Computed values

According to rVV10, rock-salt ThN (space group Fm-3m) has a bulk modulus of 173 GPa. Experiment gives ThN (Fm-3m) a bulk modulus of 175 GPa (high-pressure X-ray diffraction).